Simulation summary

When Mg$_{3}$Zn$_{4}$O$_{7}$ (C2) is calculated with r2SCAN meta-GGA, the length of lattice vector a is 10.14 Å, the lattice constant b is 4.562 Å and the cell parameter along the c axis is 7.225 Å.
When BaPdZn$_{2}$ (Cmcm) is calculated with TM, the density of states N(E) averaged over approximately E$_{F}$ ± 0.2 eV is 0.492 states/eV per atom.
When a neutral Ca vacancy in Ca2YCu9 (C2/m) (36-atom cell) is calculated with EV93, the density of states N(E) averaged over approximately E$_{F}$ ± 0.4 eV is 0.461 states/eV per atom.
We ran PBEsol+D3 on SrTe$_{2}$(100) surface (I4/mcm) (slab thickness = 3.5 Å) and found that its IP is 4.44 eV.
When neutral Rh$_\text{i}$ in Ba$_{4}$RhO (P2/m) (24-atom supercell, referenced to the pure elements) is calculated with HSE06 hybrid DFT (remark: doubtful: it includes the strain energy of another functional's geometry), the E$_{form}$ is -0.30 eV.
We ran GGA-PBEsol on neutral Vac$_\text{S}$ (next to 2 Mo and 1 Ti) in a sheet of TiMoReS$_{6}$ (27-atom supercell) (remark: doubtful) and found that its workfunction is 5.46 eV.
We ran WC on Ru$_{3}$Al$_{2}$Si (P2/m) and found that its calculated bandgap is 0.00 eV.
When a neutral As-on-N antisite in CaMn2NAs (Cmcm) (30-atom cell) is calculated with r2SCAN meta-GGA, the average outward relaxation of the first-neighbor shell around the defect is 0.401 Å and the maximum host-atom displacement Δr$_{max}$ is 0.403 Å.
When a sheet of BiRhBr6 (C2) (1 layer) is calculated with PBEsol+DMFT, the largest long-lived d-shell local moment in the paramagnetic state is 0.000 μB and the maximum equal-time d-shell moment is 1.120 μB.
When P$_\text{O}$ (site 2 of 3) in Sr$_{2}$Hf$_{3}$O$_{8}$ (C2/m) (1 of 16 replaced) is calculated with GGA-PBEsol, the M$_{tot}$ per cell is 1 μB and the highest spin magnetic moment among all atomic sites is 0.493 μB.
We ran PET-OMAD-S+D3(BJ) (machine-learned potential) on Ga$_{2}$Al$_{3}$As$_{2}$Sb$_{3}$(11$\bar{2}$0) surface (R3m) (slab thickness = 6.3 Å) and found that its surface formation energy is 0.85 J m-2.
When neutral N$_\text{i}$ in In$_{6}$NP$_{5}$ (Pmm2) (24-atom supercell) is calculated with SCAN+rVV10 (remark: doubtful: the moment doesn't fit the electron count, so bands are partly filled on this k-mesh), the M$_{tot}$ per cell is 1.113 μB and the highest spin magnetic moment among all atomic sites is 0.322 μB.
When the (11-20) surface of YCo2Zn (R3m) (8.0 Å film) is calculated with DFT-LDA, the net magnetic moment μ is 0.46 μ_B/atom.
We ran N12 on neutral S$_\text{Mn}$ (6-fold site) in Y$_{3}$Mn$_{3}$S$_{8}$ (R$\bar{3}$m) (28-atom supercell, referenced to the pure elements) (remark: not the ground state; doubtful: it includes the strain energy of another functional's geometry) and found that its E$_{form}$ is 3.34 eV.
We ran HSE06 hybrid DFT on a neutral Zn vacancy in SrMg2Zn2 (I4/mmm) (25-atom cell) and found that its density of states N(E) averaged over approximately E$_{F}$ ± 0.4 eV is 0.520 states/eV per atom.
When YHfPt$_{4}$Ga$_{2}$ (P$\bar{6}$m2) is calculated with HISS, the calculated bandgap is 0.00 eV.
When Co$_{25}$Pb$_{2}$ (Immm) (pair in the close arrangement) is calculated with HSE06 hybrid DFT (remark: doubtful: the cells may be in different spin or electronic states, so their differences needn't come from the stated change), the density of states N(E) averaged over approximately E$_{F}$ ± 0.4 eV is 0.260 states/eV per atom, the spin polarization P close to the Fermi level is -6.06 %, the M$_{tot}$ per cell is 46.48 μB and the highest spin magnetic moment among all atomic sites is 2.170 μB.
We ran GGA-PBEsol on Zn substituting for Bi in Rb2LaBiSe4 (P2/m) (1 in 4) and found that its substitution energy is 1.64 eV.
We ran GGA-PBEsol on Nb$_{3}$Mo (P4/mmm) and found that its mean atomic volume is 16.8 A^3/atom.
When Br substituting for S (site 2 of 2) in Y4AgSeS2 (P2/m) (1 in 8) is calculated with r2SCAN meta-GGA, the substitution energy is 2.22 eV.
We ran PET-OMat-S (machine-learned potential) on Cd2HgSeTe2 (P3m1) and found that its bulk modulus is 36 GPa.
When Cl substituting for O (4-fold site) in KCrS2O8 (P-3) (1 in 24) is calculated with r2SCAN meta-GGA, the length of lattice vector a is 4.815 Å, the cell parameter along the c axis is 8.491 Å, the avg. dopant–NN distance is 2.527 Å and the lattice volume change on a per-atom basis is 7.861 %.
We ran HSE06 hybrid DFT on the (010) surface of ZrTiSi4 (P-1) (5.0 Å film) and found that its workfunction is 4.14 eV.
When Ca$_{3}$Pt$_{2}$In$_{3}$(10$\bar{1}$0) surface (P$\bar{6}$2m) (slab thickness = 19.1 Å) is calculated with optB88-vdW (remark: doubtful), the density of states N(E) averaged over approximately E$_{F}$ ± 0.2 eV is 0.577 states/eV per atom.
We ran HSE12s on MgY$_{4}$AuZn$_{2}$ (R$\bar{3}$m) and found that its density of states N(E) averaged over approximately E$_{F}$ ± 0.4 eV is 0.596 states/eV per atom.
We ran HSE06 hybrid DFT on LaCuPdSb$_{2}$ (P4/nmm) and found that its density of states N(E) averaged over approximately E$_{F}$ ± 0.4 eV is 0.329 states/eV per atom.
We ran HSE06 hybrid DFT on neutral Sr$_\text{i}$ in Sr$_{2}$PtNi$_{3}$Ge$_{4}$ (P$\bar{4}$m2) (30-atom supercell, referenced to the pure elements) (remark: doubtful: it includes the strain energy of another functional's geometry) and found that its E$_{form}$ is 3.35 eV.
We ran rVV10 on a neutral Ge interstitial in GeFCl (P1) (36-atom cell, from the pure elements) and found that its E$_{form}$ is 1.57 eV.
We ran r2SCAN meta-GGA on neutral Nb$_\text{Mo}$ in NbV$_{2}$Mo (P4/mmm) (32-atom supercell) and found that its average outward relaxation of the first-neighbor shell around the defect is 0.040 Å and its maximum host-atom displacement Δr$_{max}$ is 0.040 Å.
When SiBiTe3 (R-3) is calculated with HSE06+D3, the calculated bandgap is 1.34 eV. Experimentally, it has a band gap of 0.25 eV (infrared absorption edge).
When Rh$_\text{Zn}$ in InGaZnO$_{4}$ (R3m) (1 of 7 replaced) is calculated with SOGGA (remark: doubtful: it includes the strain energy of another functional's geometry), the substitution energy is 4.11 eV.
We ran vdW-DF2 on the (001) surface of FeCu8 (I4/mmm) (7.1 Å film) (remark: not the ground state; doubtful: it includes the strain energy of another functional's geometry) and found that its surface formation energy is 1.00 J m-2.